SrScAl2 (Amm2) by HSE → lowest ω_opt(Γ) (< 0 if imaginary) 117.1 cm-1
ZrAs (R3m) by LDA → cell volume per atom 19.6 A^3/atom [experiment: ZrAs (P63/mmc): volume = 20.16 Å³/atom (diffraction)]
Lu2ScInGaN5 (Imm2) by r²SCAN → E_f -1.23 eV atom⁻¹
Mg2AgInSe4 (I-42m) by EV93 → mean clamped-ion dielectric constant 5.486, polarization-averaged long-wavelength refractive index 2.342
LaSc2Si3 (P4/mmm), using the LaSc2Al3 cell parameters by r²SCAN → density of states N(E) averaged over approximately E_F ± 0.2 eV 0.818 states/eV per atom, polarization-averaged intraband plasma energy 3.693 eV, intraband plasma energy for polarisation parallel to the basal plane 3.979 eV, ħω_p,c 3.041 eV, orientationally averaged ρλ figure of merit 15.03 10⁻¹⁶ Ω m², ab-plane ρ × λ 12.99 10⁻¹⁶ Ω m²
SrH2Se2 (C2/m) by PET-MAD-S 1.6+D3(BJ) (machine-learned potential) → cell volume per atom 24.3 A^3/atom
Zn6S2TeSe3 (P1), +0.75% uniaxial strain along [001] by MACE-MPA-0 (machine-learned potential) → cell volume per atom 23.5 A^3/atom
Zr2N (I4_1/amd), (001) in-plane biaxial strain of +4.5%, no out-of-plane cell relaxation by HSEsol (remark: without LO-TO splitting) → highest-frequency Γ mode without LO–TO splitting 537 cm-1
ordered MgS0.4Se0.6 (Imm2) by SOGGA → cell volume per atom 24.5 A^3/atom
LiCuGa2Se4 (I-42m), uniaxial strain ε = -0.5% along [100] by r²SCAN (remark: without LO-TO splitting) → highest-frequency Γ mode without LO–TO splitting 381 cm-1
Sr2HfS4 (I4/mmm) by GGA-PBEsol → C13 34.73 GPa, C33 127.2 GPa, C44 23.87 GPa, median energy of optical transitions 4.333 eV, Poisson's ratio from the Hill-averaged bulk and shear moduli 0.292, polycrystalline P-wave velocity 4.891 km/s
Sc2TiSe4 (Cmmm) by LDA (remark: doubtful: it includes the strain energy of another functional's geometry) → E_f -1.59 eV atom⁻¹
CuPd2In3 (P4/mmm) by HSE → cell volume per atom 17.4 A^3/atom
ZnYSn2 (P4/mmm) by MACE-MPA-0 (machine-learned potential) (remark: without LO-TO splitting) → highest-frequency Γ mode without LO–TO splitting 159 cm-1
LaPtN (P4_2/mmc) by rSCAN (remark: doubtful: it includes the strain energy of another functional's geometry) → E_f -1.07 eV atom⁻¹
Ba4Zr3O10 (I4/mmm) by vdW-DF-C09 → calculated direct gap E_g,dir 3.220 eV
CaNbB4 (P6/mmm) by r²SCAN → cell volume per atom 10.4 A^3/atom
hexagonal HgO, uniaxial strain ε = +2.4% along [0001] by r2SCAN+D3(BJ) → cell volume per atom 16.4 A^3/atom [experiment: unstrained HgO (Imm2): volume = 16.13 Å³/atom (diffraction)]
SnGe3 (Cm) by GGA-PBEsol → cell volume per atom 25.8 A^3/atom
BaSrAlTaO6 (F-43m) by TPSS → calculated electronic band gap 3.78 eV
Cu (Fm-3m) by vdW-DF-cx → density of states N(E) averaged over approximately E_F ± 0.2 eV 0.287 states/eV per atom, Fermi velocity averaged over the Fermi surface 11.34 10⁵ m/s
SrTe (Pm-3m), using the BaTe cell parameters by PBE0 → calculated electronic band gap 1.87 eV [experiment: unstrained SrTe (Fm-3m): smallest direct gap = 3.6 eV (optical spectroscopy)]
HgPbSnSe3 (P3m1) by r²SCAN → density of states N(E) averaged over approximately E_F ± 0.2 eV 0.085 states/eV per atom
ScSe (P6_3/mmc) by r2SCAN+rVV10 → density of states N(E) averaged over approximately E_F ± 0.4 eV 0.655 states/eV per atom